Calculated properties

formula; space group; system; theory; result; expt.
ScInN2; Pm, No. 6; -; PET-OMat-S (machine-learned potential); "isotropic shear modulus μ (Hill approximation) 100.8 GPa; E_Hill 254.2 GPa"; -
niobium(III) nitride; Fm-3m, No. 225; on the lattice of HfN; PET-OMAD-S (machine-learned potential); "isotropic shear modulus μ (Hill approximation) 109.3 GPa; E_Hill 281.8 GPa; elastic stiffness coefficient c11 415.1 GPa; elastic stiffness coefficient c12 126.3 GPa; elastic stiffness coefficient c44 90.64 GPa; Poisson's ratio (Hill) 0.289"; unstrained NbN (Fm-3m): shear modulus = 165 GPa (Voigt average of elastic constants measured by neutron scattering), Young's modulus = 400 GPa (sound velocity), C11 = 608 GPa (295 K, neutron scattering), C12 = 134 GPa (295 K, neutron scattering), C44 = 117 GPa (295 K, neutron scattering), Poisson's ratio = 0.26 (sound velocity)
Ge7C5; R3, No. 146; -; GFN1-xTB (tight binding); "isotropic shear modulus μ (Hill approximation) 73.20 GPa; E_Hill 182.9 GPa; elastic stiffness coefficient c11 233.0 GPa; elastic stiffness coefficient c12 72.95 GPa; elastic stiffness coefficient c13 48.47 GPa; elastic stiffness coefficient c33 288.9 GPa"; -
GeSi2; P3m1, No. 156; -; DFT-PBE; "isotropic shear modulus μ (Hill approximation) 58.19 GPa; E_Hill 140.1 GPa; elastic stiffness coefficient c11 163.8 GPa; elastic stiffness coefficient c12 41.00 GPa; elastic stiffness coefficient c13 32.09 GPa"; -